Formula; Symmetry; Case; Method; Remark; Result; observed
intermetallic Fe3CoNi8; Pmmm, No. 47; (001)-plane biaxial strain: -3.6%; PW91; -; magnetization M 1.26 μB/atom; -
CO2; C2221, No. 20; -; vdW-DF-cx; doubtful: it includes the strain energy of another functional's geometry; ΔH_f -0.85 eV atom⁻¹; -
Cu3SSe2; Cmcm; -; DFT (PBE); -; frequency of the lowest Γ-point optical mode (negative values denote imaginary frequencies) 24.70 1/cm; -
MoWO5 (molybdenum tungsten oxide); Amm2, No. 38; -; PET-OMat-S (machine-learned potential); -; frequency of the lowest Γ-point optical mode (negative values denote imaginary frequencies) 79.65 1/cm; -
InAl4P5 (indium aluminum phosphide); R3m, No. 160; -; DFT (PBEsol); -; "a-axis length 3.924 Å; unit-cell edge length c 48.11 Å; crystal density 2.932 g/cm3; avg. NN distance r_NN 2.379 Å; shortest In–X distance (X in the first shell) 2.475 Å; distance from indium to the furthest atom in its first coordination sphere 2.538 Å"; -
hexagonal BN; -; (0001)-plane biaxial strain: +1.2%; rVV10; -; "E_strain 8.243 meV/atom; avg. in-plane stress (+ = tension) 11.84 GPa"; -
CdZnSSe; Pmc21, No. 26; under uniaxial strain of +2.4% in the [010] direction, other dimensions fixed; PBE0@PBE; -; computed energy band gap 2.64 eV; Cd0.5Zn0.5S0.5Se0.5 (wurtzite, P63mc): band gap = 2.45 eV (film, 300 K, optical transmission)
ZrCS; C2/m; +2% biaxial strain in the (001) plane; DFT (PBE); -; "a-axis length 8.184 Å; cell length b 3.651 Å; unit-cell edge length c 6.671 Å; crystal density 4.814 g/cm3; avg. NN distance r_NN 1.926 Å; shortest Zr–X distance (X in the first shell) 2.310 Å"; -